Simulation summary

- ordered SnS<sub>0.5</sub>Se<sub>1.5</sub> (space group #156): HSE03 computed smallest direct gap 1.434 eV
- Ba2TiSnO6 (space group P4/mmm), -1% uniaxial strain along [001]: HSE06 hybrid DFT computed smallest direct gap 4.369 eV
- Al1 B1 N2 (space group #160), +0.5% biaxial strain in the (0001) plane: PBE0@PBE computed smallest direct gap 6.029 eV
- Ba1 Ca1 O6 Zr2 (space group #123): GW (G0W0@PBEsol) computed smallest direct gap 5.183 eV
- Ge2 Hf1 O8 Zr1 (space group #3), +1% biaxial strain in the (100) plane: r2SCAN meta-GGA computed smallest direct gap 4.267 eV
- F6 Rb2 Ti1 (space group #164): GW (G0W0@PBE) computed smallest direct gap 8.846 eV
- β-Ge3N4 (space group P63/m), -1% biaxial strain in the (0001) plane: DFT (PBE) computed smallest direct gap 2.026 eV
- Cu1 S3 Ta1 (space group #62), -2.25% uniaxial strain along [001]: PBE0 (remark: doubtful: the step to a band edge, which was taken from another method's bands, may not hold here) computed smallest direct gap 1.669 eV [experiment: unstrained Cu1 S3 Ta1 (Pnma): band gap 1.24 eV (photoluminescence)]
- ordered Hf<sub>0.5</sub>Zr<sub>0.5</sub>Cl<sub>4</sub> (space group #3): HSE06 hybrid DFT computed smallest direct gap 4.905 eV
- Al1 As3 In2 (space group #6), -1.2% uniaxial strain along [100]: HSE06@PBE computed smallest direct gap 0.985 eV
- Zn2NCl (space group P3m1), -1% biaxial strain in the (0001) plane: PBEsol0 computed smallest direct gap 1.599 eV [experiment: unstrained Zn2NCl (Pna21): band gap 3.21 eV]
- ordered AlAs<sub>0.25</sub>Sb<sub>0.75</sub> (space group #8), +1.5% biaxial strain in the (010) plane, other dimensions held: GLLB-SC computed smallest direct gap 1.536 eV